First-principles data

| compound | symmetry | case | experimental value | theory | remark | result |
|---|---|---|---|---|---|---|
| intermetallic La3IrIn | Pm-3m | (110) facet, another cut | - | PBE | perhaps lowered by a distortion | surface energy γ 0.66 J/m^2 |
| defect in Si with 3 extra O and 1 missing Si (structure 640529) | - | - | - | r2SCAN | - | energy relative to the initial configuration -0.49 eV |
| lead palladium bromide Pb2PdBr6 | P21/c | - | - | r2SCAN+rVV10 | - | magnetic moment 0.00 μB/atom |
| LaBO3 | Pnma | - | LaBO3 (high-temperature monoclinic, P21/m): density 5.12 g/cm³ (X-ray density) | r2SCAN | - | density 5.30 g/cc; signed distance to the hull of all other phases (positive above) -69 meV atom⁻¹; cohesive energy (E_coh) 7.07 eV atom⁻¹ |
| rubidium aluminum tungstate | P-3m1 | - | - | DD-r2SCANH with spin-orbit coupling | - | Eg^dir − Eg (DD-r2SCANH) 0.00 eV |
| ThPtGe2Si | I4mm | - | - | r2SCAN+rVV10 | - | heat of formation -0.68 eV atom⁻¹ |
| cubic lutetium pyrogermanate | - | - | - | r2SCAN | - | density 8.53 g/cc; signed distance to the hull of all other phases (positive above) -41 meV atom⁻¹; cohesive energy (E_coh) 6.14 eV atom⁻¹ |
| Tb2W2Si2C | C2/m | - | - | r2SCAN | - | density 9.08 g/cc; signed distance to the hull of all other phases (positive above) 283 meV atom⁻¹; D(EF) 0.43 per eV per atom |
| Ba2GaSbO6 | Fm-3m | - | - | HSE06 | - | calculated energy band gap 2.26 eV |
| CsAs4O6F | C2/m | - | - | HSE06+D3 | - | magnetic moment 0.00 μB/atom |
| tetragonal STO | I4/mcm | - | volume 11.84 Å³/atom (diffraction) | rev-vdW-DF2 | - | average volume per atom 12.0 Å³/atom |
| lead magnesium tungstate | Fm-3m | (311) facet | - | r2SCAN | perhaps lowered by a distortion | surface energy γ 0.79 J/m^2 |